formula  symmetry  system  functional  remark  result  expt.
α-selenium dioxide  -  -  r2SCAN+rVV10  -  highest Γ-point phonon frequency without LO–TO splitting 937 cm⁻¹; Raman shift of the strongest line from 120 to 400 cm⁻¹ 248 cm⁻¹; Raman efficiency of the most intense line between 120 and 400 cm⁻¹ 526.8 10⁻⁹ per cm and steradian; integrated intensity of the strongest Raman peak between 120 and 400 cm⁻¹ relative to the whole spectrum 17 %; total Raman dS/dΩ (non-LO modes, 120–400 cm⁻¹) 1275.2 10⁻⁹ per cm and steradian  -
NbGeAs  P4/nmm  (001) surface  r2SCAN  -  E$_{vac}$ − E$_{F}$ 5.21 eV  -
Pd3Ge  I4/mcm  -  r2SCAN+rVV10, from the optical spectrum  -  plasma frequency of the conduction electrons 2.33 eV  -
La$_{2}$N$_{2}$S  C2/c  -  HSE06  -  calculated E$_{g}$ 1.26 eV  -
Pr$_{2}$MgGeO$_{6}$  P2$_{1}$/c  temperature: 300, grain: 20  Boltzmann equation in r2SCAN  -  κ$_{l}$,avg (300 K, phonon BTE, r2SCAN) 5.66 W/mK; lattice thermal conductivity along the least conductive direction at 300 K (BTE, r2SCAN) 4.96 W/mK; κ$_{ph}$ anisotropy ratio (max/min, 300 K, r2SCAN-BTE) 1.34; average phonon broadening relative to mode frequency at 300 K from the BTE with the r2SCAN functional 2.40 %; relative coherence contribution to the lattice thermal conductivity at 300 K (BTE, r2SCAN) 8.00 %; r2SCAN orientationally averaged lattice thermal conductivity κ$_{lat}$ for 20 nm grains at 300 K 2.15 W/mK  -
La$_{5}$GaSn$_{2}$  I4/mcm  -  r2SCAN  -  compression modulus 43 GPa  -
face-centered cubic rhodium  -  -  r2SCAN  -  ρ(300 K) for 8 nm × 8 nm wire from r2SCAN 9.4 micro-ohm cm  -
BiGeTe$_{3}$  R$\bar{3}$  temperature: 600, bands: hse06, carriers: electrons, doping: 19  strained cells' levels (r2SCAN, without spin-orbit coupling)  -  CBM deformation potential E$_{def}$ 4.0 eV  -
PtZnGe  Pnma  -  r2SCAN  -  net spin moment 0.00 Bohr magnetons per atom  -
X2-yttrium orthosilicate  -  -  HSE06  -  highest principal lattice thermal conductivity at 300 K from the Peierls–Boltzmann equation with the HSE06 hybrid functional 3.97 W/mK  -
BaLa$_{2}$O$_{4}$  Fd$\bar{3}$m  -  strained cells' levels (r2SCAN, without spin-orbit coupling)  -  CBM deformation potential E$_{def}$ 1.4 eV  -
ZrTeSe  P3m1  -  Boltzmann equation in r2SCAN+rVV10  relaxed again to a volume 9% larger than its try's  relative coherence contribution to the lattice thermal conductivity at 300 K (BTE, r2SCAN) 0.69 %; mean fractional phonon linewidth ⟨Γ/ω⟩ at T = 300 K from vdW-corrected r²SCAN 1.5 %  -
Cd$_{4}$OF$_{6}$  P4$_{2}$/nmc  -  r2SCAN, harmonic  -  softest optical mode frequency at the Γ point (r2SCAN, negative for an unstable mode) 77 cm⁻¹; ω$_{max}$(Γ) (r2SCAN, no LO-TO splitting) 490 cm⁻¹; lowest r2SCAN phonon frequency at zone-boundary points q = G/2 (negative if imaginary) 48 cm⁻¹; largest imaginary phonon frequency (r2SCAN, given as negative, 0 if none) 0 cm⁻¹; upper limit of the r2SCAN phonon spectrum 513 cm⁻¹; average phonon frequency ⟨ω⟩ calculated with r2SCAN 229 cm⁻¹  -
TiGe$_{7}$O$_{16}$  Immm  -  HSE06  -  calculated band-gap energy (incl. SOC) 3.89 eV; calculated density 5.97 g cm⁻³; signed distance to the hull of all other phases (positive above) 17 meV per atom  -
ScZrN$_{2}$  R$\bar{3}$m  -  G₀W₀@r2SCAN  -  excited-electron lifetime at 2 eV from one-shot GW 6.8 fs; G0W0 electron inelastic mean free path at 2 eV 5.3 nm; G0W0 electron inelastic mean free path at 5 eV 1.0 nm; inelastic lifetime τ of 2 eV holes in the G0W0 approximation 5.5 fs; inelastic mean free path (IMFP) of 2 eV holes from G₀W₀ 4.0 nm  -
BaY$_{2}$Te$_{4}$  Pnma  gap: HSE06, wavelength: 750, thickness: 500  r2SCAN with independent particles and HSE06's gap  -  spread of the absorption onset energy E$_{onset}$ between polarisations 0.23 eV; absorption coefficient at 750 nm 0.01 per μm; theoretical maximum solar cell efficiency for a film 500 nm thick 13.9 %; IPA optical dielectric constant 7.32  -
CaFe2O4-type strontium yttrium oxide  -  -  strained cells' levels (r2SCAN, without spin-orbit coupling)  -  CBM deformation potential E$_{def}$ 2.3 eV  -
Ag2HfF7  Cmcm  -  r2SCAN  -  E$_{form}$ -2.58 eV atom⁻¹  -
Zn$_{2}$TaN$_{3}$  Cmc2$_{1}$  -  an optimally tuned hybrid with spin-orbit coupling  -  calculated E$_{g}$ 3.60 eV  Zn2TaN3 (alloy, P63mc): band gap 2.4 eV (film, UV-Vis absorption)
tin sesquiselenide (Sn$_{2}$Se$_{3}$)  P$\bar{3}$m1  -  isotropic Eliashberg theory in r2SCAN  -  r2SCAN superconducting transition temperature from isotropic Eliashberg theory 2.7 K  -
Zr$_{6}$ZnBi$_{2}$  P$\bar{6}$2m  -  r2SCAN  -  shear modulus μ 58 GPa; E-modulus 148 GPa  -
HfAu$_{3}$  Pmmn  -  r2SCAN  -  shear modulus μ 53 GPa; E-modulus 144 GPa  -
YTe2  P4/nmm  (111) surface  r2SCAN+rVV10  -  E$_{vac}$ − E$_{F}$ 4.55 eV  -
arsenic pentaselenide (As$_{2}$Se$_{5}$)  Fdd2  -  r2SCAN+rVV10  -  E$_{form}$ -0.04 eV atom⁻¹  -